Calculated properties

When KHgCl3 (Pnma, No. 62) is calculated with HSE06, the computed E_gap is 4.00 eV.
When Ba3TaSb3O (Pnma, No. 62) is calculated with HSE06, the computed E_gap is 1.28 eV.
We ran HSE06 on Rb2AgTaS4 (Fddd, No. 70) and found that its computed E_gap is 3.50 eV.
When K2NaAlP2 (Ibam, No. 72) is calculated with r2SCAN, the computed E_gap is 2.10 eV.
When BiS2 (C2/m, No. 12) is calculated with r2SCAN+rVV10, the computed E_gap is 1.30 eV. In experiments on it, the optical gap is 1.1 eV (at an unstated temperature, by UV-Vis-NIR spectroscopy).
We ran r2SCAN on Zn2AlO2N (Cmc2_1, No. 36) and found that its computed E_gap is 2.30 eV.
When Zn2GaO2N (Cmc21) is calculated with HSE06+D3, the computed E_gap is 2.46 eV.
We ran r2SCANh on Cs2Mg3Te4 (Ibam) and found that its computed E_gap is 3.61 eV.
We ran r2SCAN+rVV10 on PdAsSe (P2_13, No. 198) and found that its computed E_gap is 0.00 eV.
We ran r2SCAN+rVV10 on NaHgCl3 (Pnma, No. 62) and found that its computed E_gap is 3.05 eV.
When InSn2BrCl4 (I4/mcm, No. 140) is calculated with HSE06, the computed E_gap is 3.36 eV.
We ran HSE06 on chalcopyrite BeSiAs2 (I-42d, No. 122) and found that its computed E_gap is 1.65 eV.
When ZnSnSbP (Cc, No. 9) is calculated with HSE06, the computed E_gap is 0.78 eV.
When Sb4S3 (Pnma, No. 62) is calculated with r2SCAN, the computed E_gap is 1.81 eV.
We ran HSE06 on Bi2OSe2 (P4/nmm, No. 129) and found that its computed E_gap is 1.10 eV.
When YSc3S6 (P2_1/m, No. 11) is calculated with HSE06, the computed E_gap is 1.53 eV.
We ran HSEsol on zinc-blende InAs and found that its computed E_gap is 0.42 eV. Measurements on it find a band gap of 0.36 eV (zinc blende).
We ran HSE06 on Pb2TiO(AsO4)2 (P2_1/c, No. 14) and found that its computed E_gap is 4.10 eV.
When Li5TaO5 (C2/m) is calculated with G0W0 with spin-orbit coupling, the computed E_gap is 6.33 eV.
We ran HSE06 on SnTe (Pnma) and found that its computed E_gap is 0.32 eV. In experiments on SnTe (Fm-3m), the band gap is 0.18 eV.
We ran HSEsol on kesterite Ag2ZnGeS4 and found that its computed E_gap is 2.12 eV. As measured, Ag2ZnGeS4 (tetragonal, I-42m) has a band gap of 2.5 eV.
We ran HSE06 on CdAl4As4S (P1) and found that its computed E_gap is 2.46 eV.
When ErMoO4Br (P-1, No. 2) is calculated with HSE06 (remark: 4f levels left out), the computed E_gap is 3.16 eV.
When TbMn4Si2 (Cmmm, No. 65) is calculated with r2SCAN (remark: 4f levels left out), the computed E_gap is 0.00 eV.